Simulation summary

- PbZn2O3 (Immm, orthorhombic): vdW-DF-cx lowest zone-center optical phonon frequency (negative if imaginary) -105.5 cm-1
- VNiGe (Pnma, orthorhombic): r²SCAN volume 12.8 Å³ per atom
- A15 Ta3Sn, (110) in-plane biaxial strain of +1%: r²SCAN average DOS within approximately ±0.2 eV of the Fermi level 1.019 states/eV per atom, E_strained − E_unstrained 1.836 meV atom⁻¹, average in-plane normal stress (+ tensile, − compressive) 1.803 GPa
- FeIr3 (Cmcm, orthorhombic): PBEsol average DOS within approximately ±0.4 eV of the Fermi level 1.082 states/eV per atom, largest on-site spin moment 2.295 Bohr magnetons
- ordered Nb3In0.5Ga0.5 (Pm-3, cubic), +1.2% [111] uniaxial strain: PBEsol volume 17.5 Å³ per atom
- Ir2PtNi (Cmcm): vdW-DF2 (remark: doubtful: it includes the strain energy of another functional's geometry) total-energy difference E − E_I-4m2 70.18 meV atom⁻¹
- Ru3Pd3Al5Sn (Cmm2, orthorhombic), (001) in-plane biaxial strain of +1%: PBEsol+DMFT largest lasting magnetic moment of any d shell in the paramagnetic regime 0.038 Bohr magnetons, maximum instantaneous local moment of a d shell 1.374 Bohr magnetons, quasi-particle mass in units of the bare band mass 1.052
- InB2Al4N7 (R3m, rhombohedral): r²SCAN calculated band gap 1.42 eV
- Ga2Al10AsP7Sb4 (Cm, monoclinic): SevenNet-0 (machine-learned potential) volume 23.8 Å³ per atom
- 1T-PtSe2 (P-3m1), +1% uniaxial strain along [11-20], other dimensions held: r²SCAN+rVV10 calculated band gap 0.00 eV; vs experimental value: PtSe2 (1T, P-3m1): band gap = 0.62 eV (film, bilayer, scanning tunneling spectroscopy)
- TaNi7 (P-6m2): vdW-DF2 (remark: doubtful: the average over energy may be far from the value at the Fermi level itself, and can even change the other way) average DOS within approximately ±0.2 eV of the Fermi level 1.315 states/eV per atom
- TiWCo9Cu (R3m, rhombohedral), -0.75% [1-100] uniaxial strain: PBEsol calculated band gap 0.00 eV
- ordered Hf2Fe2CoRhAl0.5In1.5 (Fmm2, orthorhombic): PET-OMat-S (machine-learned potential) (remark: without LO-TO splitting) top zone-centre optical mode 303 cm-1
- cadmium aluminate (CdAl2O4) (Imma, orthorhombic), in the CdFe2O4 lattice: PBEsol effective mass of electrons 0.27 m₀
- NaMnVF6 (P312, trigonal): EV93 magnetic moment per atom 0.78 μB/atom
- Mn2RuC6P6 (P-31m, trigonal): HSE12s largest on-site spin moment 4.232 Bohr magnetons
- GeSc2Se4, two-dimensional (2D) nanosheet: GW (G0W0 from r²SCAN) calculated band gap 1.34 eV
- SrYMg4Pt2 (Amm2, orthorhombic), +1% [100] uniaxial strain: HSE06 volume 23.2 Å³ per atom
- Ca2TiO4 (I4/mmm): rigid-ion Morse (force field) volume 12.4 Å³ per atom
- Ga2AlP2As (I4/mmm, tetragonal), in the In2AlP2As lattice: PBEsol+D3(BJ) average DOS within approximately ±0.2 eV of the Fermi level 0.545 states/eV per atom
- cubic double perovskite Ba2UZnO6, (001) in-plane biaxial strain of +3%: r²SCAN (remark: without LO-TO splitting) top zone-centre optical mode 735 cm-1; vs experimental value: unstrained Ba2UZnO6 (Fm-3m): highest zone-centre phonon = 762 cm⁻¹ (powder, Raman)
- PdAuSn4 (P4/mmm, tetragonal): PBEsol bulk modulus 86 GPa
- Ti3Cu5 (Cmmm, orthorhombic), in the Ti3Co5 lattice: r²SCAN calculated band gap 0.00 eV
- pyrite-type lead dioxide (Pa-3, cubic), +1.5% [001] uniaxial strain: r²SCAN calculated band gap 0.00 eV; vs experimental value: unstrained PbO2 (β, P42/mnm): optical gap = 1.7 eV
- CaCuO2 (Cmmm, orthorhombic): r²SCAN volume 11.7 Å³ per atom
- Rb2MgF2I2 (I4/mmm, tetragonal): r²SCAN lowest zone-center optical phonon frequency (negative if imaginary) -221.5 cm-1
- MoCo3 (P4/mmm, tetragonal): PBEsol volume 11.5 Å³ per atom; vs experimental value: MoCo3 (P63/mmc): volume = 11.69 Å³/atom (diffraction)
- Cs2CdTiO4 (I-4, tetragonal): HSE06 volume 20.6 Å³ per atom
- wurtzite zinc sulfide (P63mc, hexagonal), (11-20) in-plane biaxial strain of +3%: CHGNet 0.3.0 (machine-learned potential) volume 20.9 Å³ per atom; vs experimental value: unstrained ZnS (P63mc): volume = 19.81 Å³/atom (diffraction)
- Lu2W2C3 (C2/m, monoclinic): SevenNet-l3i5 (machine-learned potential) formation energy -0.40 eV atom⁻¹
- Li8Si (I4/mmm, tetragonal): HSE06 average DOS within approximately ±0.2 eV of the Fermi level 0.241 states/eV per atom
- MgSnS2 (P4/nmm, tetragonal): PBEsol effective mass of electrons 3.67 m₀